compound & space group & case & measured & functional & remark & result \\
\hline
fluorite TiO2 & Fm-3m & - & TiO2 (anatase, I41/amd): hole mass = 0.8 m_e & LDA & - & hole mass (harmonic mean over directions) 0.574 m_e \\
MgZnO2 & P3m1 & - & - & GGA-PBEsol & - & hole mass (harmonic mean over directions) 1.217 m_e \\
WSnHfSe6 & P3m1 & - & - & rev-vdW-DF2 & - & density 7.408 g/cm³; mean distance to the nearest neighbour 2.652 Å; lattice constant a 3.665 Å; lattice constant c 18.40 Å; mean distance from the W site to its 6 nearest neighbours 2.605 Å \\
CsTaSe3 & P63mc & - & - & r²SCAN & - & formation energy -1.18 eV per atom \\
TaSi$_{3}$C$_{2}$Ge$_{2}$ & Pm, no. 6 & +0.8% uniaxial strain along [100] & - & GGA-PBEsol & - & density of states within about 0.2 eV of the Fermi level 0.183 states/eV per atom \\
Zr$_{2}$HfO$_{6}$ & I4/mmm, no. 139 & at 1.5 GPa & - & r²SCAN & - & change in volume -0.558 % \\
ordered KTa$_{0.5}$Nb$_{0.5}$O$_{3}$ & R3m, no. 160 & -1.5% biaxial strain in the (11-20) plane & - & r²SCAN & - & volume 12.6 Å³ per atom \\
Ta$_{3}$Ru$_{2}$ & P4/mmm, no. 123 & at 1.5 GPa & - & GGA-PBEsol & - & density of states within about 0.2 eV of the Fermi level 0.955 states/eV per atom \\
ordered W$_{0.5}$Mo$_{0.5}$Te$_{2}$ & P$\bar{6}$m2, no. 187 & +1% biaxial strain in the (0001) plane & - & rev-vdW-DF2 & without LO-TO splitting & highest zone-center phonon 281 cm⁻¹ \\
Ga$_{2}$AlN$_{3}$ & R3, no. 146 & +2.4% biaxial strain in the (0001) plane & Ga2AlN3 (alloy, P63mc): band gap = 4.09 eV (film, photoluminescence peak) & GGA-PBE & - & calculated smallest direct gap 2.084 eV \\
Mg2Ge & Fm-3m & on the lattice of Mg2Sn & unstrained Mg2Ge (fluorite, Fm-3m): smallest direct gap = 1.6 eV (Γ15 to Γ1 transition, from optical spectra) & GW (G0W0 from PBE) & - & calculated smallest direct gap 0.747 eV \\
ScYO$_{3}$ & R$\bar{3}$c, no. 167 & - & - & GGA-PBE & - & hole mass (harmonic mean over directions) 0.838 m_e \\
TaSiC$_{2}$ & P3m1, no. 156 & P3m1 order with 38% unlike pairs & - & TPSS & - & density of states within about 0.4 eV of the Fermi level 0.305 states/eV per atom \\
In$_{2}$AlN$_{3}$ & P3m1, no. 156 & -2% biaxial strain in the (10-10) plane & - & GGA-PBEsol & - & energy relative to the unstrained cell 9.402 meV/atom; mean in-plane stress, positive in tension -5.381 GPa \\
6H-GeC & - & started as P63mc (form 1) & - & r²SCAN & - & longitudinal speed of sound in a polycrystal 8.305 km/s; transverse speed of sound in a polycrystal 5.253 km/s; elastic Debye temperature 753.5 K \\
La$_{4}$LuSc$_{3}$O$_{12}$ & P$\bar{1}$, no. 2 & -1% uniaxial strain along [001] & - & PET-MAD-S 1.6 (machine-learned potential) & - & energy relative to the unstrained cell 0.851 meV/atom; uniaxial stress, positive in tension -1.983 GPa \\
Ti2WSi2Ge4 & C2 & +0.8% uniaxial strain along [010] & - & GGA-PBEsol & - & density of states within about 0.2 eV of the Fermi level 0.304 states/eV per atom; energy relative to the unstrained cell 0.802 meV/atom; uniaxial stress, positive in tension 2.291 GPa \\
ordered W$_{0.5}$Mo$_{0.5}$ & Cmmm, no. 65 & - & - & r²SCAN & - & density of states within about 0.2 eV of the Fermi level 0.476 states/eV per atom; mean Fermi velocity 8.254 10⁵ m/s \\
willemite-II Si$_{3}$N$_{4}$ & - & -1.5% biaxial strain in the (111) plane & unstrained Si3N4 (phase not stated): static permittivity = 7 (298 K) & GGA-PBE & - & static dielectric constant 9.5 \\
ordered Ga$_{0.2}$Al$_{0.8}$As & I$\bar{4}$, no. 82 & - & - & RPBE & doubtful & electron effective mass 0.10 electron masses \\
La$_{7}$Ni$_{3}$ & P6$_{3}$mc, no. 186 & - & - & AM05 & - & density of states within about 0.4 eV of the Fermi level 1.153 states/eV per atom \\
CuSe & P4/nmm, no. 129 & +2.4% biaxial strain in the (001) plane & unstrained CuSe (P63/mmc): volume = 19.31 Å³/atom (diffraction) & r²SCAN+D3(BJ) & - & volume 19.2 Å³ per atom \\
ordered Ga$_{0.5}$Al$_{0.5}$N & P3m1, no. 156 & +2% uniaxial strain along [11-20] & - & LDA & - & volume 11.0 Å³ per atom \\
Eu1 N2 Si1 & P3m1, No. 156 & - & - & SCAN & - & magnetic moment 1.75 μB per atom \\
ordered In$_{0.25}$Ga$_{0.75}$P$_{0.75}$Sb$_{0.25}$ & Pmm2, no. 25 & +2.4% uniaxial strain along [100] & - & optB88-vdW & - & calculated band gap 0.00 eV \\
PbCdSeTe & Amm2, no. 38 & - & - & PBE+D3(BJ) & - & density of states within about 0.2 eV of the Fermi level 0.125 states/eV per atom \\
ScCuMn$_{2}$S$_{4}$ & P4/mmm, no. 123 & - & - & GGA-PBEsol & - & magnetic moment 0.32 μB per atom \\
β-SrSi$_{2}$ & - & - & volume = 22.63 Å³/atom (diffraction) & PET-OMat-S (machine-learned potential) & - & volume 23.0 Å³ per atom \\
MgSnO$_{2}$ & P2$_{1}$/m, no. 11 & +0.5% uniaxial strain along [010] & - & revPBE+D3(BJ) & - & volume 15.4 Å³ per atom \\
MoGeC$_{2}$ & P3m1, no. 156 & - & - & GGA-PBEsol & - & lowest optical phonon at the zone centre (negative if imaginary) 77.88 cm⁻¹ \\
GeSi7C8 & P3m1 & - & - & GGA-PBE & - & calculated smallest direct gap 3.564 eV \\
t-HfO$_{2}$ & - & - & - & SevenNet-l3i5 (machine-learned potential) & - & lowest optical phonon at the zone centre (negative if imaginary) 33.40 cm⁻¹ \\